Calculated properties

ordered AlP0.8As0.2 (R3m), neutral vacant P site (site 1 of 4), 30-atom supercell by DFT-LDA -> average outward relaxation of the first-neighbor shell around the defect -0.194 angstrom, max. displacement of host atoms 0.369 angstrom
FeCl2 (P42/mnm), (100) surface, 14.9 Å film by PW91 (remark: not the ground state) -> DOS near EF (about ±0.2 eV) 1.062 states/eV per atom, electron spin polarization in an energy window around EF -100 %, highest spin moment of any atom 3.521 Bohr magnetons
costibite CoSbS (Pmn21), (100) surface, 7.2 Å film by r2SCAN meta-GGA -> DOS near EF (about ±0.2 eV) 0.560 states/eV per atom
TiWCP (R3m), As dopant on a P site, on 1 of 7 sublattice sites by DFT (PBEsol) -> DOS near EF (about ±0.4 eV) 0.496 states/eV per atom
InGa2P2Sb (P3m1), neutral Sb vacancy, 24-atom cell, from the pure elements by TPSS (remark: doubtful: it includes the strain energy of another functional's geometry) -> ΔEf -0.16 eV
ordered ZrSSe0.5Te0.5 (P3m1) by DFT (PBEsol) -> DOS near EF (about ±0.4 eV) 0.552 states/eV per atom
ordered In0.5Al1.5O3 (R3), Cd dopant on an In site, on 1 of 4 sublattice sites by vdW-DF-C09 (remark: doubtful: it includes the strain energy of another functional's geometry) -> ΔE_sub 2.66 eV
Ni2Si (Pnma) by MACE-MPA-0 (machine-learned potential) -> V/N 11.0 Å^3/atom [experiment: volume = 10.92 Å³/atom (diffraction)]
PbSiC2 (P3m1), neutral vacant Si site (site 2 of 3), relative to the pure elements, supercell of 36 atoms by WC (remark: doubtful: it includes the strain energy of another functional's geometry) -> ΔEf 6.29 eV
orthorhombic tin selenide (Pnma), nanosheet, 2L by DFT-LDA -> ionization potential 4.58 eV [experiment: SnSe (orthorhombic (GeS-type, Pnma)): ionisation energy = 4.92 eV ((100) face, XPS secondary cut-off)]
ordered Mg0.5Zn0.5Cl2 (C2/m), nanosheet, 2L by PBE+D3(BJ) (remark: doubtful) -> orientationally averaged effective hole mass (harmonic average) 1.041 m_0
RuNi2AgAl4 (P4/mmm) by DFT-LDA -> a-axis lattice constant 4.147 angstrom, c 5.949 angstrom